Computed values

With HSE06+D3(BJ), we obtain for Al3InGa2As6 in P1 a calculated band gap of 1.93 eV.
Calculations on a sheet of 2H-SnS2 in P-3m1 (2 layers) with LDA yield a calculated smallest direct gap of 1.591 eV. As measured, bulk SnS2 (CdI2 type (C6), P-3m1) has a smallest direct gap of 2.88 eV (direct transition, optical absorption).
Calculations on C substituting for N (site 1 of 6) in GaAl5N6 in Cm (8.33% C) with PBE yield a lattice constant a of 11.52 Å, a lattice constant b of 3.157 Å, a lattice constant c of 7.481 Å, a mean distance from the doped site to its 4 nearest neighbours of 1.964 Å and a change in volume per atom of 1.507 %.
With r²SCAN+rVV10, we obtain for tantalum molybdenum sulfide (TaMoS₄) in P6̄m2 a shear modulus (Hill average) of 33.81 GPa, a Young's modulus (Hill average) of 84.63 GPa, an elastic constant C11 of 216.7 GPa, an elastic constant C12 of 66.82 GPa, an elastic constant C13 of 8.48 GPa and an elastic constant C33 of 51.45 GPa.
With r2SCAN, we obtain for lanthanum lutetium yttrium oxide (La₂LuYO₆) in Pm a mean electron mass of 1.26 m_e.
With rev-vdW-DF2, we obtain for a bromine atom occupying a tellurium lattice site (BrTe) (next to 3 Zr) in zirconium tantalum telluride (ZrTaTe₄) in P3̄m1 (25% Br-doped) a lattice constant a of 3.718 Å, a mean distance from the doped site to its 3 nearest neighbours of 2.800 Å and a change in volume per atom of -2.596 %.
Calculations on BiMn₂SbSe₄I₂ in Cm with LDA (remark: doubtful) yield a hole mass (harmonic mean over directions) of 1.266 m_e.
Calculations on a neutral zirconium vacancy defect (VZr) (site 2 of 2) in ordered Hf₀.₂Zr₀.₈N in C2/m (30-atom supercell) with vdW-DF-cx yield a density of states within about 0.4 eV of the Fermi level of 0.275 states/eV per atom.
With rev-vdW-DF2, we obtain for a mercury atom occupying a cadmium lattice site (HgCd) in zinc-blende CdTe (1 in every 16 substituted) (remark: doubtful: it includes the strain energy of another functional's geometry) a substitution energy of 0.64 eV.
With PBEsol, we obtain for SnGeSi₂O₈ in Pmmm a hole mass (harmonic mean over directions) of 1.426 m_e, a shear modulus (Hill average) of 137.2 GPa, a Young's modulus (Hill average) of 346.5 GPa, a highest zone-centre vibration of the computed cell of 908.2 cm⁻¹, a Poisson's ratio (Hill average) of 0.263 and a longitudinal speed of sound in a polycrystal of 8.779 km/s.
Calculations on a sheet of Bi2TeSSe with PBEsol+D3(BJ) (remark: doubtful: the cell and its end members may not have kept one structure) yield an energy of mixing from Bi2Te2Se and Bi2S2Se as such sheets of 36.05 meV/atom.
Calculations on Nb₃TaAs₂P₂ in Cm with r²SCAN+rVV10 yield a density of states within about 0.4 eV of the Fermi level of 0.232 states/eV per atom.
With PBE+D3(BJ), we obtain for ordered Ti₀.₇₅Zr₀.₂₅S₂ in P2/m an energy of formation of -1.47 eV/atom.
Calculations on an arsenic atom occupying a phosphorus lattice site (AsP) in zinc-blende InP (1 in every 16 substituted) with HSE06@PBE yield a calculated widest gap near the Fermi level of 1.251 eV and a calculated gap between filled and empty levels of 1.251 eV. Experiment gives undoped InP (F-43m) a band gap of 1.35 eV (300 K).
Calculations on a neutral In vacancy in a sheet of InS (36-atom cell) with HSE06 yield an ionization energy of 6.41 eV.
With PBE+D3(BJ), we obtain for a 2D slab of zirconium tin sulfide (ZrSnS₄) in P2/m (2-layer stack) an ionization energy of 6.55 eV.
Calculations on the (010) facet of hafnium vanadium oxide (HfVO₄) in Pc (14.8 Å slab) with PBE (remark: doubtful: the gap is so narrow that the bands may be crossed or inverted) yield a calculated band gap of 0.14 eV.
Calculations on Ge₃HfSi₂N₈ in C2 with LDA yield a mean distance from Si to its 4 nearest neighbours of 1.736 Å and a mean distance from Hf to its 4 nearest neighbours of 2.016 Å.
With optB88-vdW, we obtain for the (112̄0) facet of molybdenum ruthenium nitride (MoRuN₂) in P6₃/mmc (4.3 Å slab) a density of states within about 0.2 eV of the Fermi level of 0.798 states/eV per atom.
Calculations on ordered W₀.₇₅Mo₀.₂₅S₂ in P6̄m2 with HSE06 yield a calculated widest gap near the Fermi level of 1.298 eV and a calculated gap between filled and empty levels of 1.298 eV. As measured, W0.75Mo0.25S2 (alloy, P63/mmc) has a band gap of 2.27 eV (1 layer, 300 K, scanning tunnelling spectroscopy).
With PBE, we obtain for a neutral silver vacancy defect (VAg) in rhenium silver chloride (ReAg₂Cl₆) in R3̄ (36-atom supercell) (remark: not the ground state) a net spin moment of the cell of 11 μB and a largest spin moment on one atom of 2.363 μB.
With PBEsol, we obtain for the (001) surface of FeCo2 in Cmcm (8.1 Å film) a mean distance to the nearest neighbour of 2.404 Å, a distance between the film's outermost nuclei of 6.309 Å and a shortest distance between two atoms of 2.390 Å.
Calculations on the (101̄0) facet of nickel copper antimonide (NiCuSb₂) in P3̄m1 (10.5 Å slab) with PBEsol yield a density of states within about 0.2 eV of the Fermi level of 0.476 states/eV per atom.
Calculations on chromium nickel telluride (CrNiTe₂) in P3̄m1 with PET-OMat-S (machine-learned potential) yield an energy of formation of -0.11 eV/atom.